DFT results

Within MACE-MPA-0+D3(BJ) (machine-learned potential), wurtzite magnesium telluride (P6₃mc) (-1.5% biaxial strain in the (0001) plane) is found to have a volume per atom of 32 Å3/atom. In experiments on unstrained MgTe (P63mc), the volume is 32.42 Å³/atom (diffraction).
Within GGA-PBE, monoclinic cobalt monogermanide (C2/m) (-0.8% biaxial strain in the (001) plane) is found to have a density of electronic states g(E) within roughly 0.2 eV on either side of the Fermi level of 0.538 states/eV per atom.
TiYSc2O6 (R32) was studied in GGA-PBE (remark: doubtful: so small a gap may close between the k-points), where its calculated E_gap equals 0.0 eV.
Within PBE+D3(BJ), monoclinic indium monoselenide (remark: without LO-TO splitting) is found to have a highest-frequency Γ mode without LO–TO splitting of 213 cm⁻¹. Experimentally, InSe (gamma (layered), R3m) has a highest zone-centre phonon of 227 cm⁻¹ (Raman).
hexagonal BaFeO₃ (P6₃/mmc) was studied in GGA-PBEsol, where its density of electronic states g(E) within roughly 0.2 eV on either side of the Fermi level equals 0.303 states/eV per atom, its spin polarisation near the Fermi level equals -99.98 % and its highest spin magnetic moment among all atomic sites equals 1.673 Bohr magnetons.
Within GGA-PBE, Co2ZrWO8 (Amm2) (remark: not the ground state; doubtful) is found to have a highest spin magnetic moment among all atomic sites of 2.648 Bohr magnetons.
trigonal CoPtCu (P3m1) (+0.8% biaxial strain in the (0001) plane) was studied in GGA-PBE, where its calculated E_gap equals 0.0 eV.
Within PET-OMAD-S (machine-learned potential), orthorhombic ScPb₂NbO₆ (Amm2) is found to have a volume per atom of 14 Å3/atom.
Bi2RuFeO6 (R3) was studied in PET-OMat-S (machine-learned potential), where its Voigt–Reuss–Hill shear modulus equals 33.01 GPa, its isotropic Young's modulus in the Voigt–Reuss–Hill (VRH) scheme equals 89.54 GPa, its single-crystal elastic constant C11 equals 187.2 GPa, its single-crystal elastic constant C12 equals 127.2 GPa, its single-crystal elastic constant C13 equals 70.57 GPa and its single-crystal elastic constant C33 equals 104.4 GPa.
Within PET-OMat-S (machine-learned potential), rhombohedral FeNi₄S₈ (R3̄m) is found to have a Voigt–Reuss–Hill shear modulus of 26.85 GPa, an isotropic Young's modulus in the Voigt–Reuss–Hill (VRH) scheme of 70.03 GPa, a single-crystal elastic constant C11 of 130.8 GPa, a single-crystal elastic constant C12 of 55.19 GPa, a single-crystal elastic constant C13 of 32.93 GPa and a single-crystal elastic constant C33 of 68.98 GPa.
delafossite LuAgO₂ (R3̄m) (+0.5% uniaxial strain along [11-20]) was studied in GGA-PBEsol, where its lattice parameter c equals 18.48 Å, its ρ_calc equals 8.459 g/cm3, its ⟨dNN⟩ equals 2.086 Å, its minimum first-shell coordination distance d_min of Lu equals 2.220 Å, its longest center-to-vertex distance in the Lu coordination polyhedron equals 2.224 Å and its average Poisson strain equals -0.115 %. Experimentally, unstrained LuAgO2 (R-3m) has a = 3.409, c = 18.588 Å (powder XRD).
rhombohedral Al₂O₃ (alumina) (R3m) was studied in TPSS, where its calculated direct band gap equals 4.409 eV. In the lab, Al2O3 (α (corundum), R-3c) shows a band gap of 9.0 eV (approximate value).